First-principles data

rhombohedral MgLa₂SiO₆ (R3̄) / LDA+U (remark: without LO-TO splitting) / highest optical phonon frequency at Γ 781 cm-1
orthorhombic MgScZnGa (Pmmm) / PBEsol (remark: without LO-TO splitting) / highest optical phonon frequency at Γ 277 cm-1
orthorhombic WMoIrCo (Pmmm), +2.4% (001) biaxial strain / optPBE-vdW (remark: without LO-TO splitting) / highest optical phonon frequency at Γ 192 cm-1
rhombohedral CdO (R3m), +1% axial strain in the [0001] direction / PET-OMat-S+D3(BJ) (machine-learned potential) (remark: without LO-TO splitting) / highest optical phonon frequency at Γ 447 cm-1 [experiment: unstrained CdO (rocksalt, Fm-3m): highest zone-centre phonon = 262 cm⁻¹ (infrared measurements)]
marcasite-type RuSb₂ / r2SCAN (remark: without LO-TO splitting) / highest optical phonon frequency at Γ 244 cm-1
LiC2O2 (C2/m) / HSE06 (remark: without LO-TO splitting) / highest optical phonon frequency at Γ 1903 cm-1
orthorhombic In₂S (Cmcm), -3% (001) biaxial strain / PET-OMat-S (machine-learned potential) (remark: without LO-TO splitting) / highest optical phonon frequency at Γ 165 cm-1
CdZn3Se2Te2 (R3m), +2.25% uniaxial strain along [11-20] / Stillinger-Weber (force field) (remark: without LO-TO splitting) / highest optical phonon frequency at Γ 307 cm-1
hexagonal K₄Na₂PSb (P6̄m2) / PBEsol (remark: without LO-TO splitting) / highest optical phonon frequency at Γ 177 cm-1
cubic PdGe (P2₁3), at p = 5 GPa / PET-OMAD-S (machine-learned potential) (remark: without LO-TO splitting) / highest optical phonon frequency at Γ 209 cm-1
tetragonal Cs₂HfBr₅I (I4mm) / r2SCAN (remark: without LO-TO splitting) / highest optical phonon frequency at Γ 196 cm-1
tetragonal Ti₆In₂C (P4/mmm) / PBEsol (remark: without LO-TO splitting) / highest optical phonon frequency at Γ 655 cm-1
B19 MoIr (Pmma) / r2SCAN (remark: without LO-TO splitting) / highest optical phonon frequency at Γ 222 cm-1
tetragonal RhPtCu₄ (P4/mmm) / PET-OMAD-S (machine-learned potential) (remark: without LO-TO splitting) / highest optical phonon frequency at Γ 253 cm-1
monoclinic ZrTiNb₄Mo₆ (C2/m) / r2SCAN (remark: without LO-TO splitting) / highest optical phonon frequency at Γ 252 cm-1
Au2AgCuIn2 (P-4m2) / r2SCAN (remark: without LO-TO splitting) / highest optical phonon frequency at Γ 160 cm-1
orthorhombic TaNbP₂ (Pmm2), -0.75% (010) biaxial strain / r2SCAN (remark: without LO-TO splitting) / highest optical phonon frequency at Γ 407 cm-1
trigonal NbTi₅C₆ (P3̄m1) / PET-MAD-S 1.6 (machine-learned potential) (remark: without LO-TO splitting) / highest optical phonon frequency at Γ 701 cm-1
rhombohedral Ba₃As₂O₈ (R3̄m) / PBEsol (remark: without LO-TO splitting) / highest optical phonon frequency at Γ 812 cm-1
orthorhombic Hg₅S₃Te₂ (Imm2) / PBEsol (remark: without LO-TO splitting) / highest optical phonon frequency at Γ 265 cm-1
trigonal MgZn₅Te₆ (P3m1), +0.8% (101̄0) biaxial strain / r2SCAN (remark: without LO-TO splitting) / highest optical phonon frequency at Γ 284 cm-1
monoclinic Rb₂ZrF₄Cl₂ (C2/m) / SevenNet-0 (machine-learned potential) (remark: without LO-TO splitting) / highest optical phonon frequency at Γ 535 cm-1
rhombohedral Mg₂Hg₂ZnS₅ (R3m), -2.25% equibiaxial strain in (112̄0), other strain components zero / PBEsol (remark: without LO-TO splitting) / highest optical phonon frequency at Γ 406 cm-1
orthorhombic KNa₂P (Pmmn) / PBEsol (remark: without LO-TO splitting) / highest optical phonon frequency at Γ 229 cm-1
monoclinic KNaTeBr₄Cl₂ (C2) / PBEsol (remark: without LO-TO splitting) / highest optical phonon frequency at Γ 245 cm-1
trigonal In₂Al₂PSb₃ (P3m1) / PBEsol (remark: without LO-TO splitting) / highest optical phonon frequency at Γ 405 cm-1
orthorhombic BaMnO₂ (Cmcm), in the unit cell of BaCuO₂ / PBEsol (remark: without LO-TO splitting) / highest optical phonon frequency at Γ 592 cm-1
trigonal Cu₂Ga₃ (P3̄m1), +0.75% axial strain in the [0001] direction / r2SCAN (remark: without LO-TO splitting) / highest optical phonon frequency at Γ 224 cm-1
tetragonal ZrGeO₄ (I4₁/a) / PET-OMAD-S (machine-learned potential) (remark: without LO-TO splitting) / highest optical phonon frequency at Γ 760 cm-1 [experiment: highest zone-centre phonon = 802 cm⁻¹ (powder, Raman spectroscopy)]
tetragonal SrRh₂As₂ (I4/mmm), uniaxial strain ∥ [001]: +3.6%, transverse dimensions constant / r2SCAN (remark: without LO-TO splitting) / highest optical phonon frequency at Γ 240 cm-1
K2ZnGeCl6 (R3) / r2SCAN (remark: without LO-TO splitting) / highest optical phonon frequency at Γ 347 cm-1
tetragonal CuTaGe (I4/mmm) / PET-OMat-S (machine-learned potential) (remark: without LO-TO splitting) / highest optical phonon frequency at Γ 257 cm-1